Relaxed structures from a DFT study of interstitial W in MgAl2O4 (Fd-3m)

They can include metastable forms and reference structures, such as a clean host or a free molecule. Learned potentials proposed many of the starting structures, and made any amorphous part.

A periodic cell (Al24Mg12O48W, charge -1, atomic moments summing to 0.9 μB), relaxed in DD-RSH-CAM with forces of up to 0.63 eV/Å left:
85
Lattice="-8.0847 -4.0424 4.0424 -4.0424 4.0424 8.0847 -4.0424 8.0847 -4.0424" pbc="T T T"
Al -4.107 5.997 -1.982
Al -6.092 8.038 -2.013
O -6.012 6.177 -1.903
O -10.246 4.225 -0.352
O -4.214 6.189 -0.111
O -5.983 7.97 -0.144
Al -2.022 1.971 0.05
O -3.947 1.872 0.131
Al -8.025 3.934 0.099
Al -6.067 6.08 0.052
O -6.102 4.265 0.208
O -7.955 5.909 0.163
Mg -11.172 5.1 1.042
Mg -7.109 9.075 0.954
Mg -6.477 0.676 1.292
O -4.023 0.098 1.891
O -2.139 1.853 1.936
Al -4.009 2.049 2.045
O -7.899 4.218 2.005
O -6.153 6.039 1.96
Al -8.05 6.072 2.047
Al -10.09 8.075 2
O -12.256 3.881 2.102
O -4.111 3.956 2.149
Al -6.023 4.106 2.063
O -9.989 6.191 2.095
O -8.106 -0.172 2.174
O -10.365 1.652 2.203
O -5.856 2.186 2.214
O -8.177 7.976 2.151
Mg -9.072 2.945 2.917
Mg -5.018 -1.118 3.088
Mg -5.041 7.21 3.082
O -8.221 -1.91 3.943
O -4.128 2.162 3.932
O -8.248 6.16 3.906
O -10.021 7.961 3.876
O -10.037 -0.21 4.003
Al -8.09 -0.02 4.031
Al -6.036 2.041 4.045
Al -12.117 4.022 3.988
O -5.922 3.956 3.951
O -10.213 4.106 4.026
Al -4.041 4.081 4.023
Al -10.124 6.025 3.973
O -6.135 0.105 4.12
O -7.949 1.878 4.136
O -12.028 5.925 4.101
Al -8.135 8.031 4.086
O -8.065 9.995 4.136
O -6.314 7.901 4.409
Mg -11.144 1.035 5.004
Mg -7.082 5.088 5.003
Mg -11.102 9.041 5.058
O -11.967 4.088 5.83
O -10.181 5.871 5.786
O -7.957 0.086 5.911
O -6.159 1.89 5.912
Al -10.062 4.01 5.936
O -3.975 4.226 5.882
O -14.225 6.395 5.894
Al -8.061 1.994 6.014
O -8.227 8.122 6.015
O -9.951 2.116 6.081
O -8.13 3.891 6.112
Al -12.111 5.976 6.107
O -12.207 7.908 6.234
Al -6.396 7.914 6.231
O -5.999 6.104 6.268
Mg -5.116 3.08 7.005
Mg -9.098 -1.014 7.06
Mg -9.374 6.912 7.206
Al -14.494 6.494 7.669
O -9.881 3.845 7.843
O -8.133 2.083 7.915
Al -10.094 2.034 7.967
Al -8.04 3.993 8.02
O -11.199 6.139 7.982
O -10.189 0.197 8.108
O -12.005 1.94 8.156
O -6.186 4.123 8.224
W -12.817 5.441 8.727
O -10.178 2.003 9.873
Al -10.069 0.148 9.959
Al -12.153 2.032 10.082

A periodic cell (Al24Mg12O48W, charge -2), relaxed in DD-RSH-CAM with forces of up to 0.49 eV/Å left:
85
Lattice="-8.0847 -4.0424 4.0424 -4.0424 4.0424 8.0847 -4.0424 8.0847 -4.0424" pbc="T T T"
Al -4.066 5.978 -2.03
O -6.006 6.106 -1.961
O -4.23 5.905 -0.184
O -6.014 7.912 -0.199
O -9.997 3.909 -0.077
Al -1.951 2.018 -0.012
Al -8.104 4 0.01
Al -6.075 5.978 -0.022
O -6.21 4.067 0.137
O -7.975 5.902 0.092
O -3.749 2.366 0.288
Mg -3.295 4.333 0.746
Mg -7.025 9.06 1.021
Mg -7.108 1.113 1.081
Mg -11.105 5.017 1.059
O -3.896 0.11 1.912
O -10.224 1.864 1.871
O -8.012 4.103 1.931
O -6.217 5.906 1.907
Al -2.044 -0.036 2.001
O -2.092 1.864 1.963
Al -8.095 6.033 2.006
O -8.111 -0.169 2.069
Al -4.061 2.014 2.089
O -12.325 3.873 2.074
Al -6.119 3.998 2.095
O -9.962 6.204 2.073
O -8.159 7.951 2.129
O -5.96 2.125 2.219
O -4.286 3.875 2.293
Mg -5.042 -1.062 2.975
Mg -4.938 7.032 2.955
Mg -9.176 2.989 3.146
O -9.827 -0.159 3.8
O -10.486 4.291 3.806
O -8.135 -1.962 3.924
Al -12.295 4.335 3.875
O -8.229 6.15 3.898
O -9.981 7.983 3.885
Al -7.987 -0.064 3.974
O -7.899 1.794 4.032
O -4.169 2.078 3.996
O -6.016 3.873 4.011
Al -10.173 6.1 3.963
Al -8.072 8.043 4.021
O -6.084 0.068 4.119
Al -6.07 1.984 4.071
Al -4.114 3.974 4.138
O -12.12 6.164 4.052
O -6.146 8.147 4.118
O -7.988 9.946 4.155
Mg -6.994 5.159 5.016
Mg -11.187 9.048 4.98
W -10.766 2.69 5.399
O -12.365 4.291 5.684
O -7.839 0.019 5.863
Al -8.321 1.872 5.912
O -6.213 1.895 5.934
O -10.301 6.04 5.858
O -7.948 8.106 5.912
Al -6.025 0.004 6.017
O -3.965 4.115 6.047
Al -12.205 6.099 5.995
O -10.053 0.951 6.129
O -14.1 6.205 6.211
O -5.87 6.17 6.176
O -12.277 7.982 6.187
Al -9.721 4.375 6.439
O -7.97 4.521 6.451
Mg -9.238 -0.778 6.933
Mg -5.11 2.983 7.087
Mg -9.106 6.985 7.071
Al -10.261 1.864 7.851
O -8.293 2.138 7.885
O -12.269 6.149 7.932
Al -14.163 6.033 8.075
Al -8.009 3.994 8.157
O -6.166 4.156 8.238
O -9.698 4.578 8.179
O -10.312 0.012 8.333
O -12.141 1.787 8.271
O -10.236 1.896 9.95
Al -10.153 0.002 10.145
Al -12.1 1.984 10.102
Al -14.073 4 10.053

A periodic cell (Al24Mg12O48W, charge -3, atomic moments summing to 0.9 μB), relaxed in DD-RSH-CAM:
85
Lattice="-8.0847 -4.0424 4.0424 -4.0424 4.0424 8.0847 -4.0424 8.0847 -4.0424" pbc="T T T"
Al -6.065 8.059 -2.02
O -5.886 6.173 -1.92
Al -3.871 6.247 -1.898
O -3.847 4.375 -1.837
O -9.985 3.962 -0.065
Al -8.054 3.968 -0.054
O -4.043 6.345 -0.13
O -5.997 7.968 -0.144
Al -2.069 1.982 0.023
O -6.186 4.005 -0.012
O -7.861 5.869 0.04
Al -5.977 6.026 -0.042
O -3.978 1.879 0.127
Mg -11.132 5.064 0.987
Mg -7.179 1.014 1.051
Mg -7.251 8.966 1.216
O -5.61 5.602 1.659
O -7.89 4.022 1.782
O -9.821 6.218 1.812
O -3.969 0.037 1.931
O -2.133 1.843 1.918
Al -5.933 3.895 1.893
Al -8.057 5.815 1.932
O -10.101 1.999 2
Al -10.103 0.067 2.147
Al -4.023 1.919 2.063
O -5.93 2.038 2.12
O -3.983 3.732 2.126
Al -10.236 7.953 2.149
O -8.219 -0.139 2.216
O -12.239 4.081 2.199
O -7.151 7.314 2.182
O -8.897 9.079 2.372
Mg -5.16 6.965 2.907
Mg -9.089 3.26 3.132
Mg -5.116 -1.023 3.155
O -5.819 3.88 3.752
O -7.778 5.525 3.771
Al -7.54 7.234 3.887
O -8.234 -1.91 3.959
O -10.017 -0.141 4.008
O -4.148 2.045 3.954
Al -4.025 3.976 4.008
Al -8.138 0.04 4.075
O -8.122 1.916 4.112
Al -6.087 2.057 4.058
Al -12.188 4.156 4.075
O -6.243 0.204 4.214
O -10.305 4.334 4.228
O -12.178 6.013 4.273
O -6.022 8.124 4.352
W -9.194 8.68 4.413
O -7.89 10.357 4.38
Al -10.272 6.419 4.453
Mg -11.26 1.017 5.047
Mg -11.463 9.137 5.127
Mg -6.9 4.602 5.214
O -6.534 2.629 5.739
O -8.038 0.175 5.957
Al -8.231 2.128 6.039
O -12.165 4.144 5.965
O -3.994 4.15 5.956
Al -10.273 4.065 6.122
O -10.129 2.155 6.173
O -10.467 5.862 6.217
Al -12.316 6.009 6.155
O -6.006 6.128 6.224
O -12.422 7.926 6.218
O -8.452 4.039 6.261
O -14.173 6.147 6.284
Mg -9.101 7.045 6.91
Mg -5.121 2.904 7.013
Mg -9.173 -0.989 7.087
O -8.374 2.189 7.966
O -12.347 6.139 8.014
Al -10.227 2.049 8.113
O -10.153 3.9 8.054
Al -8.199 4.057 8.106
O -10.259 0.127 8.239
O -12.082 1.887 8.213
O -6.241 4.132 8.199
Al -14.188 6.092 8.189
O -10.286 1.907 10.053
Al -12.201 2.011 10.125
Al -10.219 -0.021 10.181

A periodic cell (Al24Mg12O48W, charge -4, atomic moments summing to 1.5 μB), relaxed in DD-RSH-CAM:
85
Lattice="-8.0847 -4.0424 4.0424 -4.0424 4.0424 8.0847 -4.0424 8.0847 -4.0424" pbc="T T T"
Al -6.088 8.069 -1.998
O -5.925 6.227 -1.9
Al -3.869 6.282 -1.912
O -3.826 4.432 -1.84
O -4.073 6.359 -0.16
O -9.948 3.968 -0.095
Al -8.001 3.974 -0.118
O -6.134 4.048 -0.057
O -6.025 7.985 -0.102
Al -2.075 2.011 0.048
O -7.867 5.876 0.015
Al -5.961 6.031 -0.039
O -3.981 1.895 0.138
Mg -11.18 5.008 0.932
Mg -7.183 1.033 1.048
Mg -7.238 8.92 1.273
O -5.474 5.611 1.644
O -7.829 4.021 1.7
O -9.926 6.239 1.685
Al -8.221 5.779 1.85
O -2.144 1.856 1.94
Al -5.916 3.927 1.872
O -3.991 0.067 1.951
O -10.08 2.078 2.009
Al -10.095 0.111 2.125
Al -4.033 1.932 2.089
O -5.931 2.064 2.12
O -8.212 -0.117 2.23
O -3.977 3.731 2.16
O -12.274 4.097 2.198
O -7.205 7.159 2.229
Al -10.239 7.954 2.173
O -8.874 9.072 2.348
Mg -5.176 6.961 2.977
Mg -5.135 -1.015 3.163
Mg -9.044 3.351 3.156
O -5.873 3.929 3.741
O -8.355 5.299 3.659
O -8.238 -1.883 3.986
O -10.023 -0.102 4.023
O -4.172 2.069 3.989
Al -4.043 3.99 4.032
Al -7.487 6.917 3.965
Al -8.144 0.064 4.088
O -8.121 1.943 4.127
Al -6.102 2.081 4.067
Al -12.224 4.149 4.098
O -6.255 0.237 4.208
O -10.407 4.212 4.274
O -12.165 5.992 4.255
O -5.984 8.277 4.33
Al -10.046 6.217 4.388
W -9.022 8.579 4.37
O -7.869 10.374 4.362
Mg -11.319 1.054 5.067
Mg -11.31 9.122 5.083
Mg -6.948 4.659 5.197
O -6.531 2.655 5.749
O -8.032 0.202 5.982
O -12.193 4.147 6.006
O -3.987 4.153 5.979
Al -8.23 2.141 6.052
Al -10.308 4.027 6.149
Al -12.268 6.025 6.106
O -10.135 2.139 6.212
O -10.418 5.831 6.182
O -12.372 7.948 6.158
O -8.466 4.029 6.274
O -5.977 6.135 6.295
O -14.141 6.164 6.259
Mg -9.067 7.056 6.855
Mg -5.128 2.897 7.028
Mg -9.158 -0.993 7.106
O -8.348 2.185 7.988
O -12.284 6.177 7.966
Al -10.206 2.035 8.145
O -10.142 3.89 8.084
Al -8.197 4.066 8.122
O -12.06 1.885 8.247
O -6.251 4.141 8.224
Al -14.142 6.095 8.179
O -10.258 0.123 8.252
O -10.285 1.905 10.072
Al -10.19 -0.025 10.165
Al -12.202 2.018 10.152

A periodic cell (Al24Mg12O48W, atomic moments summing to 1.8 μB), relaxed in DD-RSH-CAM with forces of up to 0.16 eV/Å left:
85
Lattice="-8.0847 -4.0424 4.0424 -4.0424 4.0424 8.0847 -4.0424 8.0847 -4.0424" pbc="T T T"
Al -3.998 6.107 -2.014
O -5.928 6.238 -1.988
O -4.203 6.177 -0.168
O -5.965 8.002 -0.184
O -10.009 3.965 -0.145
Al -6.059 6.058 -0.103
Al -2.032 2.067 -0.015
Al -8.068 4.059 -0.05
O -6.176 4.144 -0.01
O -7.961 5.977 0.022
O -3.941 1.898 0.094
Mg -7.027 9.15 0.941
Mg -7.116 1.036 0.974
Mg -11.12 5.082 0.952
O -6.119 5.93 1.718
O -7.966 4.206 1.811
O -3.93 0.12 1.874
O -2.14 1.917 1.853
Al -6.056 4.068 1.913
Al -8.013 6.122 1.917
O -10.022 6.373 1.905
Al -2.004 0.032 1.989
Al -10.093 0.061 2.035
O -10.195 2 1.96
Al -4.057 2.038 1.961
O -5.966 2.166 2.047
O -8.182 -0.088 2.146
O -4.14 3.933 2.069
O -12.204 3.982 2.135
O -8.176 8.08 2.057
Mg -5.072 -0.986 2.997
Mg -9.074 3.151 3.086
Mg -5.326 6.94 3.152
O -7.499 6.379 3.696
Al -10.469 6.492 3.652
O -10.035 8.242 3.747
O -5.908 3.929 3.825
O -8.198 -1.866 3.936
O -9.997 -0.077 3.93
Al -6.089 2.073 3.919
O -4.15 2.139 3.85
Al -8.096 0.04 4.019
Al -4.046 4.037 3.976
Al -7.99 8.142 4.028
O -6.165 0.213 4.072
O -7.992 1.922 4.145
Al -12.176 4.004 4.083
O -12.105 5.981 4.134
O -6.095 8.339 4.218
O -7.904 10.019 4.19
O -10.353 3.847 4.426
W -8.766 5.349 4.762
Mg -11.151 1.058 4.997
Mg -11.13 9.141 5.081
Mg -6.423 4.482 5.58
O -7.959 0.155 5.928
Al -5.982 0.188 5.904
O -6.174 2.075 5.86
O -4.076 4.15 5.937
O -7.947 8.274 5.943
O -12.265 4.092 6.012
Al -8.147 2.006 6.072
Al -12.177 6.01 6.127
O -12.228 7.942 6.148
Al -14.164 8.058 6.075
O -14.067 6.21 6.187
O -5.91 6.215 6.21
O -10.055 2.031 6.28
Al -10.454 3.846 6.261
O -8.198 3.841 6.275
O -10.354 5.67 6.281
Mg -9.192 -0.951 7.008
Mg -9.083 7.017 6.971
Mg -4.993 2.932 7.166
O -8.234 2.096 8.009
O -12.282 6.227 8
O -10.064 3.811 8.077
Al -8.136 4.02 8.112
O -6.177 4.167 8.111
Al -14.115 6.124 8.144
O -10.261 0.079 8.235
O -12.051 1.889 8.215
Al -10.127 1.956 8.155
O -10.253 1.852 10.035
Al -12.13 2.056 10.12

A periodic cell (Al24Mg12O48W, charge -2, atomic moments summing to 1.7 μB), relaxed in DD-RSH-CAM with forces of up to 0.53 eV/Å left:
85
Lattice="-8.0847 -4.0424 4.0424 -4.0424 4.0424 8.0847 -4.0424 8.0847 -4.0424" pbc="T T T"
Al -4.066 5.987 -2.036
O -6.009 6.112 -1.967
O -4.23 5.962 -0.185
O -6.024 7.921 -0.206
O -9.993 3.903 -0.077
Al -1.959 2.029 -0.01
Al -8.098 4.001 0.004
Al -6.08 5.987 -0.024
O -6.204 4.082 0.134
O -7.977 5.902 0.088
O -3.735 2.403 0.301
Mg -3.253 4.401 0.789
Mg -7.031 9.059 1.023
Mg -7.107 1.107 1.082
Mg -11.102 5.016 1.051
O -3.9 0.113 1.903
O -10.221 1.865 1.871
O -8.004 4.099 1.925
O -6.22 5.905 1.907
Al -2.052 -0.03 1.991
O -2.089 1.864 1.964
Al -8.092 6.027 2.005
O -8.111 -0.181 2.06
Al -4.058 2.024 2.08
O -12.33 3.882 2.064
Al -6.109 3.997 2.093
O -9.955 6.189 2.077
O -8.157 7.944 2.132
O -5.954 2.127 2.21
O -4.276 3.882 2.301
Mg -5.04 -1.072 2.956
Mg -4.967 7.011 2.984
Mg -9.144 2.971 3.122
O -9.819 -0.151 3.811
O -10.477 4.27 3.802
O -8.136 -1.973 3.918
Al -12.309 4.328 3.861
O -8.23 6.15 3.902
O -9.985 7.982 3.877
Al -7.976 -0.087 3.961
O -7.882 1.759 4.009
O -4.174 2.066 3.995
O -6.027 3.859 4.01
Al -10.173 6.098 3.959
Al -8.075 8.044 4.027
O -6.072 0.051 4.111
Al -6.065 1.97 4.061
Al -4.127 3.95 4.149
O -12.121 6.145 4.05
O -6.151 8.144 4.127
O -7.989 9.947 4.152
Mg -6.99 5.155 5.015
Mg -11.192 9.052 4.973
W -10.764 2.765 5.416
O -12.375 4.271 5.694
O -7.823 -0.009 5.848
Al -8.331 1.832 5.882
O -6.215 1.88 5.925
O -10.308 6.08 5.854
O -7.951 8.121 5.918
Al -6.017 -0.007 6.009
Al -12.21 6.097 5.995
O -3.973 4.097 6.06
O -9.994 0.966 6.185
O -14.096 6.191 6.218
O -5.88 6.175 6.184
O -12.286 7.983 6.181
Al -9.713 4.449 6.447
O -7.974 4.576 6.462
Mg -9.233 -0.781 6.938
Mg -5.125 2.972 7.09
Mg -9.088 7.005 7.086
Al -10.294 1.827 7.846
O -8.301 2.149 7.874
O -12.264 6.149 7.93
Al -8.015 3.986 8.147
Al -14.162 6.028 8.079
O -6.174 4.16 8.232
O -9.684 4.619 8.18
O -10.328 -0.017 8.345
O -12.174 1.751 8.289
O -10.247 1.881 9.942
Al -12.113 1.969 10.106
Al -14.075 4 10.064
Al -10.162 -0.009 10.15

A periodic cell (Al24Mg12O48W, charge +1, atomic moments summing to 0.9 μB), relaxed in r2SCAN:
85
Lattice="-8.0847 -4.0424 4.0424 -4.0424 4.0424 8.0847 -4.0424 8.0847 -4.0424" pbc="T T T"
Al -3.97 6.09 -2.003
O -5.91 6.207 -1.998
O -4.158 6.173 -0.157
O -5.96 7.975 -0.174
O -9.994 3.947 -0.142
Al -8.058 4.047 -0.073
Al -6.04 6.04 -0.108
Al -2.045 2.047 -0.011
O -6.161 4.13 -0.013
O -7.965 5.97 -0.003
O -3.957 1.877 0.104
Mg -7.039 9.122 0.942
Mg -7.126 1.015 0.99
Mg -11.098 5.065 0.969
O -6.108 5.922 1.722
O -7.966 4.187 1.799
O -3.927 0.084 1.884
O -2.141 1.882 1.866
Al -6.066 4.045 1.926
Al -8.018 6.111 1.864
Al -10.084 0.033 2.035
Al -2.007 0.003 1.99
O -10.157 1.968 1.961
Al -4.067 2.009 1.982
O -9.982 6.272 2.026
O -8.183 -0.116 2.15
O -5.981 2.13 2.075
O -4.158 3.909 2.087
O -12.205 3.967 2.12
O -8.195 8.072 2.069
Mg -5.093 -0.999 2.989
Mg -9.034 3.114 3.057
Mg -5.251 6.956 3.104
O -7.499 6.383 3.651
Al -10.416 6.351 3.801
O -9.991 8.125 3.847
O -8.204 -1.908 3.937
O -9.999 -0.111 3.947
Al -6.099 2.034 3.949
O -4.172 2.117 3.88
O -5.97 3.919 3.875
Al -8.097 -0.003 4.036
Al -4.068 4.021 3.982
Al -7.983 8.148 4.037
O -6.174 0.157 4.12
Al -12.166 3.997 4.062
O -12.101 5.951 4.142
O -8.001 1.885 4.166
O -6.069 8.302 4.205
O -7.87 9.995 4.21
O -10.275 3.954 4.331
W -8.512 5.314 4.753
Mg -11.163 1.009 5.006
Mg -11.136 9.128 5.073
Mg -6.301 4.309 5.762
O -6.2 2.063 5.92
O -7.947 0.103 5.97
Al -6.01 0.118 5.972
O -12.2 4.089 5.987
O -4.106 4.124 5.951
O -7.932 8.252 5.958
Al -8.171 1.963 6.07
O -10.291 5.747 6.134
Al -12.179 6.007 6.101
O -12.237 7.933 6.117
Al -14.169 8.044 6.067
O -10.069 2.026 6.244
Al -10.377 3.875 6.207
O -8.287 3.854 6.236
O -14.071 6.178 6.182
O -5.961 6.181 6.184
Mg -9.183 -0.991 7.025
Mg -9.06 7.023 6.977
Mg -4.954 2.876 7.208
O -8.239 2.096 7.986
O -6.198 4.136 8.049
O -12.236 6.203 7.966
Al -10.149 1.949 8.134
O -10.072 3.834 8.053
Al -8.164 4.013 8.123
Al -14.084 6.098 8.137
O -10.273 0.055 8.225
O -12.055 1.874 8.204
O -10.259 1.845 10.021
Al -12.142 2.039 10.111

A periodic cell (Al24Mg12O48W, charge -1, atomic moments summing to 0.8 μB), relaxed in r2SCAN with forces of up to 0.14 eV/Å left:
85
Lattice="-8.0847 -4.0424 4.0424 -4.0424 4.0424 8.0847 -4.0424 8.0847 -4.0424" pbc="T T T"
Al -4.007 6.082 -1.996
O -5.945 6.189 -1.958
Al -6.05 8.076 -2.042
O -5.985 7.962 -0.157
O -10.025 3.932 -0.138
Al -8.068 4.019 -0.059
Al -6.081 6.024 -0.07
O -4.204 6.164 -0.137
Al -2.002 2.048 0.004
O -6.154 4.098 -0.029
O -3.911 1.879 0.094
O -7.988 5.92 0.06
Mg -7.106 1.038 0.96
Mg -11.153 5.032 0.952
Mg -7.062 9.046 1.013
O -6.128 5.87 1.745
O -7.918 4.065 1.783
O -10.162 6.386 1.843
O -3.918 0.078 1.885
O -2.111 1.889 1.878
Al -6.018 4.012 1.89
O -10.187 2.003 1.967
Al -4.02 1.994 1.975
O -5.912 2.107 2.034
O -8.155 -0.08 2.138
Al -10.071 0.066 2.056
O -4.084 3.896 2.063
O -12.224 3.95 2.144
Al -8.086 5.967 2.071
O -8.163 7.924 2.178
Mg -5.058 -1.021 3.025
Mg -9.074 3.175 3.079
Mg -5.328 6.916 3.159
Al -10.445 6.483 3.628
O -10.187 8.272 3.711
O -5.854 3.854 3.795
O -8.175 -1.877 3.934
Al -6.062 2.038 3.917
O -4.099 2.084 3.878
O -7.107 6.132 3.949
O -9.971 -0.078 3.955
Al -8.084 0.038 4.021
Al -4.008 3.999 3.972
O -6.148 0.194 4.062
O -7.975 1.935 4.117
Al -12.181 3.993 4.088
O -12.114 5.958 4.135
Al -8.053 7.983 4.138
O -6.106 8.31 4.24
O -7.954 9.967 4.204
O -10.355 3.861 4.391
W -8.73 5.428 4.672
Mg -11.131 1.053 4.997
Mg -11.165 9.136 5.089
Mg -6.461 4.659 5.39
O -6.149 2.033 5.834
O -8.002 0.17 5.899
Al -6.011 0.154 5.914
O -4.043 4.138 5.94
Al -8.122 2.022 6.044
O -12.263 4.073 6.019
O -7.908 8.273 6.049
Al -12.192 5.997 6.097
O -12.258 7.93 6.134
Al -14.184 8.04 6.073
Al -10.411 3.877 6.225
O -8.149 3.868 6.229
O -10.359 5.71 6.232
O -14.099 6.174 6.179
O -10.043 2.048 6.262
O -5.875 6.231 6.253
Mg -9.059 6.985 6.946
Mg -9.16 -0.961 7.007
Mg -5.018 2.917 7.142
O -8.223 2.118 7.99
O -12.29 6.186 7.969
Al -10.112 1.967 8.137
O -10.041 3.838 8.054
Al -8.103 4.019 8.09
O -6.145 4.141 8.15
Al -14.151 6.083 8.134
O -10.232 0.074 8.223
O -12.032 1.877 8.209
O -10.229 1.858 10.027
Al -12.106 2.056 10.124

A periodic cell (Al24Mg12O48W, charge -1, atomic moments summing to 0.8 μB), relaxed in r2SCAN with forces of up to 0.31 eV/Å left:
85
Lattice="-8.0847 -4.0424 4.0424 -4.0424 4.0424 8.0847 -4.0424 8.0847 -4.0424" pbc="T T T"
Al -4.038 6.025 -2.04
O -5.983 6.139 -1.961
Al -6.057 8.073 -2.034
O -4.206 5.964 -0.183
O -5.983 7.951 -0.177
O -9.979 3.935 -0.081
Al -1.928 2.024 -0.011
Al -8.083 4.025 0.015
Al -6.063 6.024 -0.014
O -6.178 4.106 0.135
O -7.958 5.933 0.101
O -3.805 2.243 0.213
Mg -3.331 4.336 0.692
Mg -11.082 5.042 1.05
Mg -7.013 9.084 1.027
Mg -7.09 1.109 1.082
O -3.869 0.129 1.934
O -10.192 1.889 1.877
O -2.085 1.918 1.938
O -7.992 4.12 1.933
O -6.188 5.932 1.917
Al -8.072 6.054 2.013
Al -10.045 8.103 1.982
O -8.114 -0.14 2.082
Al -4.035 2.022 2.094
O -12.285 3.91 2.08
Al -6.097 4.021 2.089
O -9.947 6.209 2.081
O -8.146 7.976 2.128
O -5.933 2.133 2.185
O -4.248 3.894 2.265
Mg -5.019 -1.032 2.99
Mg -4.945 7.049 2.967
Mg -9.144 3.007 3.119
O -9.843 -0.145 3.817
O -8.113 -1.938 3.928
Al -12.261 4.347 3.887
O -10.428 4.277 3.862
O -8.213 6.159 3.919
O -9.961 8.003 3.907
Al -7.984 -0.026 3.994
O -4.137 2.102 3.995
O -5.984 3.902 3.994
Al -10.144 6.116 3.966
Al -8.052 8.067 4.024
O -6.066 0.104 4.119
O -7.879 1.855 4.052
Al -6.033 2.006 4.061
Al -4.073 4.011 4.126
O -12.087 6.173 4.062
O -6.133 8.163 4.116
O -7.963 9.975 4.149
Mg -6.984 5.149 5.018
Mg -11.164 9.079 4.986
W -10.733 2.628 5.402
O -12.286 4.274 5.72
O -7.82 0.055 5.873
O -10.255 6.042 5.89
O -7.932 8.149 5.927
O -6.188 1.926 5.952
Al -8.175 1.969 5.951
O -3.947 4.146 6.041
Al -12.18 6.114 6.006
O -10.017 1.012 6.137
Al -14.168 8.103 6.107
O -14.066 6.209 6.204
O -5.883 6.175 6.175
O -12.241 8.001 6.189
O -7.947 4.289 6.385
Al -9.722 4.389 6.431
Mg -9.205 -0.746 6.944
Mg -9.12 7.091 7.031
Mg -5.074 3.011 7.089
O -8.265 2.14 7.891
O -12.231 6.162 7.937
Al -10.204 1.955 7.968
Al -14.137 6.053 8.078
Al -7.973 4.024 8.177
O -6.13 4.173 8.238
O -9.752 4.326 8.202
O -10.277 0.051 8.332
O -12.102 1.849 8.273
O -10.199 1.925 9.96
Al -12.09 2.007 10.116
Al -14.061 4.019 10.053
